First-principles data

trigonal AcCaCl6Na (space group P3); DFT (r2SCAN); volume 24.7 Å³/atom
orthorhombic B4MoTi (space group Immm); DFT (r2SCAN); volume 8.6 Å³/atom
beta-NaFeO2-type MgN2Si; DFT (r2SCAN); volume 10.6 Å³/atom
rhombohedral F3In (space group R-3c); r2SCAN+rVV10; volume 14.0 Å³/atom; vs experiment: volume 15.19 Å³/atom (diffraction)
BaSrIr4 (space group F-43m); DFT (PBE); volume 20.0 Å³/atom
monoclinic As4PaU (space group P2_1/m); DFT (r2SCAN); volume 22.0 Å³/atom
Mg2Rh3Ge (space group P-3m1); DFT (PBEsol); volume 13.9 Å³/atom
monoclinic KLaS4Si (space group P2_1); r2SCAN+rVV10; volume 25.4 Å³/atom
trigonal In2N3Zr4 (space group P-3m1); DFT (r2SCAN); volume 15.8 Å³/atom
tetragonal BaBrO2Sb (space group P4/nmm); r2SCAN+rVV10; volume 21.3 Å³/atom
tetragonal PPt4RhSn (space group P4/mmm); DFT (r2SCAN); volume 15.6 Å³/atom
TaTc2As (space group Fm-3m); DFT (r2SCAN); volume 14.9 Å³/atom
Hf4Ga2C3 (space group R-3m); DFT (r2SCAN); volume 14.5 Å³/atom
tetragonal Al2Se4Zn (space group I-4); r2SCAN+rVV10; volume 23.8 Å³/atom; vs experiment: volume 23.58 Å³/atom (diffraction)
orthorhombic B4OsU (space group Cmmm); DFT (r2SCAN); volume 10.3 Å³/atom
monoclinic GaH2O4Sc (space group Pm); DFT (r2SCAN); volume 8.7 Å³/atom
tetragonal BeLi2SiTe4 (space group I-4); DFT (r2SCAN); volume 27.6 Å³/atom
rhombohedral As2Cu4Eu (space group R-3m); DFT (r2SCAN); volume 16.2 Å³/atom; vs experiment: volume 16.71 Å³/atom (diffraction)
cubic HPd8 (space group F-43m); DFT (r2SCAN); volume 13.7 Å³/atom
tetragonal GaLiS4Sn (space group I-4); r2SCAN+rVV10; volume 22.8 Å³/atom
Hf2Si2TeS (space group P4mm); r2SCAN+rVV10; volume 19.1 Å³/atom
B2 AuCd (space group Pm-3m); DFT (r2SCAN); volume 18.8 Å³/atom; vs experiment: volume 18.30 Å³/atom (diffraction)
cubic AuHg2Pa (space group Fm-3m); DFT (r2SCAN); volume 22.4 Å³/atom
Ni11Bi3As10 (space group R-3m); DFT (r2SCAN); volume 16.2 Å³/atom